Simulation summary

Mn4PtPd2Ni3 (space group P4mm) by DFT-PBEsol -> net spin moment 1.71 μB per atom
copper chromium sulfide (CuCr$_{2}$S$_{4}$) (space group I4$_{1}$/amd), biaxially strained by +2% in the (001) plane, cell otherwise fixed by DFT-PBEsol -> net spin moment 0.72 μB per atom [lab value: unstrained CuCr2S4 (Fd-3m): saturation moment per atom = 0.6571 μB (polycrystal, 4.2 K, pendulum magnetometer)]
Co-Mo compound Co$_{5}$Mo$_{3}$ (space group P4/mmm) by MS-B86bl (remark: not the ground state) -> net spin moment 0.77 μB per atom
rhodium iron nickel oxide (RhFeNi$_{2}$O$_{6}$) (space group R3), R3 ordering, 75% unlike pairs by vdW-DF2 (remark: doubtful) -> net spin moment 0.23 μB per atom
NiTe$_{2}$O$_{6}$F$_{2}$ (space group P-3) by N12 -> net spin moment 0.18 μB per atom
manganese boride (Mn$_{23}$B$_{6}$) (space group Fm-3m), 1.5 GPa by DFT-r2SCAN (remark: doubtful) -> net spin moment 0.95 μB per atom
Ta3Nb2CrC6 (space group P3m1), -3% uniaxial strain along [1-100] by MS-PBEl -> net spin moment 0.17 μB per atom
MnCu3Al2 (space group P4/mmm), on the lattice of MnRu3Al2 by DFT-PBEsol -> net spin moment 0.60 μB per atom
gadolinium lutetium nitride (GdLu$_{5}$N$_{6}$) (space group C2/m) by DFT-PBEsol -> net spin moment 0.58 μB per atom
CoNiCu2 (space group P-6m2) by DFT-r2SCAN -> net spin moment 0.45 μB per atom
Mn-Cu-Zn compound MnCu$_{2}$Zn (space group P4/mmm), (001) plane strained biaxially by -0.5% by DFT-r2SCAN -> net spin moment 0.00 μB per atom
Ti-Cr-Ag compound TiCr$_{2}$Ag$_{9}$ (space group P4/mmm) by DFT-r2SCAN -> net spin moment 0.95 μB per atom
Sm-Mn-Sn compound SmMn$_{2}$Sn$_{2}$ (space group I4/mmm) by DFT-PBEsol -> net spin moment 1.16 μB per atom
VW3S7Te (space group P3m1) by HSE06+D3(BJ) -> net spin moment 0.08 μB per atom
yttrium nickel oxide (YNi$_{2}$O$_{6}$) (space group P-31m) by DFT-r2SCAN -> net spin moment 0.11 μB per atom
GdInSe2 (space group R-3m) by DFT-HSE06 -> net spin moment 1.75 μB per atom